First-principles data

Formula; Symmetry; Case; measured; Theory; Remark; Highest Γ-point phonon frequency [cm^-1]
NiGaGe₂O₆; R3; -; -; CHGNet 0.3.0 (machine-learned potential); without LO-TO splitting; 578
Sr₂SiO₄ (distrontium silicate); I4/mmm; -; -; r²SCAN; without LO-TO splitting; 621
WPt₆Ga; P4/mmm; -; -; PET-OMat-S (machine-learned potential); without LO-TO splitting; 175
AgCu3; Pmmn; -; -; EAM (force field); without LO-TO splitting; 242
FePd₆Au; P4/mmm; -; -; MACE-MPA-0 (machine-learned potential); without LO-TO splitting; 204
CsCl-type AgSc; -; (001) biaxial strain, ε = +1%; -; PBEsol; without LO-TO splitting; 166
MgTi3Cu4; R-3m; -; -; EAM (force field); without LO-TO splitting; 324
Ca₂SiSe₄; Cmmm; -; -; SevenNet-l3i5 (machine-learned potential); without LO-TO splitting; 323
Pb₅SnTe₆; C2/m; -; -; MACE-MPA-0 (machine-learned potential); without LO-TO splitting; 101
YIn₃AlN₅; R3m; -; -; PBEsol; without LO-TO splitting; 744
TiNbMo₂N₄; P3̄m1; -; -; MACE-MPA-0 (machine-learned potential); without LO-TO splitting; 550
ordered Sn₂.₅Si₁.₅Pb; Imm2; -; -; MACE-MPA-0 (machine-learned potential); "doubtful: it relaxed to a cell whose proportions differ from the given one's by over 8%; without LO-TO splitting"; 338
Ti2RuNiBi2; I-42d; -; -; LC-ωPBE; without LO-TO splitting; 290
CaSn2Te3; Immm; -; -; LDA; without LO-TO splitting; 177
V₅Ru₃; P4/mmm; -; -; PET-OMAD-S (machine-learned potential); without LO-TO splitting; 337
La₂AgPb; Fm3̄m; -; -; PBEsol; without LO-TO splitting; 113
ordered AlSe₀.₅S₀.₅; P2/m; -; -; r²SCAN; without LO-TO splitting; 480
CoNi₃Ge₂; P4mm; -; -; PET-OMat-S (machine-learned potential); without LO-TO splitting; 311
C₅H₁₀N₂O₆; P2₁; at 8 gigapascals; -; r²SCAN+D3(BJ); without LO-TO splitting; 3678
AuCdAlTe₃; Cm; -; -; r²SCAN; without LO-TO splitting; 322
Hf₃Si₅Ge; C2; -; -; PBEsol; without LO-TO splitting; 352
CdGaAlSe₃Te; P1; -; -; PBEsol; without LO-TO splitting; 357
CaBeZn₂S₄; I4̄2m; -; -; PET-OMat-S (machine-learned potential); without LO-TO splitting; 507
Li₃PdGa₂Al₃; P6̄2m; -; -; PBEsol; without LO-TO splitting; 380
TiRuCN; R3m; -; -; SevenNet-0 (machine-learned potential); without LO-TO splitting; 526
perovskite magnesium metagermanate; Pnma; -; MgGeO3 (R-3): highest zone-centre phonon = 719 cm⁻¹ (powder, 293 K, Raman spectroscopy); SG4; without LO-TO splitting; 739
Zr₂PdNi₃In₂; P4̄m2; -; -; SevenNet-0 (machine-learned potential); "doubtful: it relaxed to a cell whose proportions differ from the given one's by over 8%; without LO-TO splitting"; 196
Ti₃MnFe₂; P4/mmm; -; -; PET-OMat-S (machine-learned potential); without LO-TO splitting; 357
Bi3O4Br; P4/mmm; -; -; vdW-DF3-opt2; without LO-TO splitting; 483
Ir₅Au; P4/mmm; -; -; optPBE-vdW; without LO-TO splitting; 189
Rh₅Ni₄; C2/m; -; -; PET-OMat-S (machine-learned potential); without LO-TO splitting; 240
La2YAg; I4/mmm; -; -; PET-OMat-S (machine-learned potential); without LO-TO splitting; 121